Formula; Symmetry; System; Functional; Remark; Highest-frequency Γ mode without LO–TO splitting [cm⁻¹]; measured
rocksalt TaC; Fm-3m; -1.5% uniaxial strain along [111]; DFT-r2SCAN; without LO-TO splitting; 553; -
ZnPd3Ca2; R-3m; -; MACE-MPA-0 (machine-learned potential); without LO-TO splitting; 214; -
CaMg5P4; P-3m1; +2.4% biaxial strain in the (0001) plane, other dimensions held; DFT-PBEsol; without LO-TO splitting; 333; -
NbHfSiN; R3m; -; MACE-MPA-0 (machine-learned potential); without LO-TO splitting; 391; -
NaCrTiS4; Cm; at 5 GPa; MACE-MPA-0 (machine-learned potential); without LO-TO splitting; 378; -
L12 PtNi3; Pm-3m; -; DFT-HSE06; without LO-TO splitting; 237; -
FeYSr2O6; Fm-3m; -; MACE-MPA-0 (machine-learned potential); "not the ground state; without LO-TO splitting"; 635; -
In3AlSb2As2; C2; at 2 GPa; DFT-PBEsol; without LO-TO splitting; 349; -
ZnZr2C; P6_3/mmc; -; SevenNet-0 (machine-learned potential); without LO-TO splitting; 498; -
PdK2O2; Cmc2_1; -; SevenNet-0 (machine-learned potential); without LO-TO splitting; 447; -
Rb2NaCdF6; Fm-3m; -; DFT-HSE06; without LO-TO splitting; 426; -
TiHf2Al; P4/mmm; -; MACE-MPA-0 (machine-learned potential); without LO-TO splitting; 241; -
TaNaK2O8; I-42m; -; DFT-PBEsol; without LO-TO splitting; 889; -
RuMoVTa; F-43m; -; DFT-PBEsol; without LO-TO splitting; 240; -
InSc2Se; R3m; -; DFT-HSE06; without LO-TO splitting; 270; -
Sn2S2SeTe; P3m1; on the lattice of Ti2S2SeTe; DFT (LDA); without LO-TO splitting; 359; -
Nb3Te2; I4/mmm; +1% biaxial strain in the (001) plane; HSE06+D3(BJ); without LO-TO splitting; 291; -
MgMoN2; P63/mmc; +2% uniaxial strain along [0001]; AM05; without LO-TO splitting; 768; -
Zn2YCaGe2; P-3m1; on the lattice of CaYCu2Ge2; DFT-PBEsol; without LO-TO splitting; 257; -
Te; R-3; at 0.5 GPa; PET-OMAD-S (machine-learned potential); without LO-TO splitting; 136; Te (P3221) at ambient pressure: highest zone-centre phonon = 142 cm⁻¹ (Raman)
Cu2RuTi; P4/mmm; -; DFT-HSE06; without LO-TO splitting; 251; -
PdIrY2C; P4/mmm; -; DFT-HSE06; without LO-TO splitting; 909; -
Co5MnSb; P4/mmm; -; DFT-r2SCAN; "doubtful: it relaxed to a cell whose proportions differ from the given one's by over 8%; without LO-TO splitting"; 299; -
ZnSr2O3; Pnma; -; DFT-r2SCAN; without LO-TO splitting; 530; -